Calculated properties

Within r²SCAN+rVV10, ZrOSe (P2<sub>1</sub>3, no. 198) is found to have a V/N of 16.5 Å³ per atom. Li3GaF6 (R3) was studied in GGA-PBEsol, where its V/N equals 9.8 Å³ per atom. Experiment gives Li3GaF6 (C2/c) a volume of 10.22 Å³/atom (293 K, diffraction). Within r²SCAN+rVV10, manganese(III) chloride (Cc, no. 9) is found to have a V/N of 22.2 Å³ per atom. Within vdW-DF-cx, HgZnI<sub>4</sub> (C2/c, no. 15) is found to have a V/N of 37.9 Å³ per atom. Within HSE06+D3, NaZn<sub>4</sub>AsTe<sub>3</sub> (P6<sub>3</sub>mc, no. 186) is found to have a V/N of 24.6 Å³ per atom. BaZnO2 (P3221) was studied in r²SCAN+rVV10, where its V/N equals 16.6 Å³ per atom. Measurements on it find a volume of 17.00 Å³/atom (diffraction). Within r²SCAN+rVV10, Ba<sub>2</sub>Bi<sub>2</sub>Sb (Immm, no. 71) is found to have a V/N of 37.6 Å³ per atom. potassium trifluorostannate(II) (Imm2, no. 44) was studied in r²SCAN, where its V/N equals 18.9 Å³ per atom. In the lab, KSnF3 (P-1) shows a volume of 19.00 Å³/atom (293 K, diffraction). Hf<sub>2</sub>AlC MAX phase was studied in r²SCAN, where its V/N equals 16.5 Å³ per atom. Within r²SCAN, Ca<sub>3</sub>Ga<sub>8</sub> (Immm, no. 71) is found to have a V/N of 21.3 Å³ per atom. Within r²SCAN+rVV10, Cs<sub>2</sub>NaGaSb<sub>2</sub> (Ibam, no. 72) is found to have a V/N of 36.5 Å³ per atom. Within r²SCAN+rVV10, lithium zinc iodide (Pmn2<sub>1</sub>, no. 31) is found to have a V/N of 34.1 Å³ per atom. Experiment gives Li2ZnI4 (Pnma) a volume of 31.79 Å³/atom (diffraction). LiSb<sub>2</sub>As (P4/mmm, no. 123) was studied in r²SCAN+rVV10, where its V/N equals 23.0 Å³ per atom. Within GGA-PBE, LuRh<sub>3</sub>H<sub>4</sub> (Pm-3m, no. 221) is found to have a V/N of 9.1 Å³ per atom. K2MgH4 (I4/mmm) was studied in r²SCAN+rVV10, where its V/N equals 15.2 Å³ per atom. In the lab, it shows a volume of 15.82 Å³/atom (diffraction). Within r²SCAN, BaAg3Sn (I4mm) is found to have a V/N of 26.1 Å³ per atom.